Computed values

## SbInSe$_{2}$Te, 2D slab
r2SCAN results
remark: doubtful
electron affinity: 4.89 eV

## MnNi$_{4}$ in I4/mmm
MEAM (force field) results
polycrystalline shear modulus in the Voigt-Reuss-Hill approximation: 77.78 GPa
Hill-averaged Young's modulus: 203.2 GPa
single-crystal elastic constant C11: 304.9 GPa
single-crystal elastic constant C12: 78.95 GPa
single-crystal elastic constant C13: 142.4 GPa
single-crystal elastic constant C33: 238.9 GPa
lab value: MnNi4 (alloy, Fm-3m): Young's modulus 191 GPa (nanoindentation)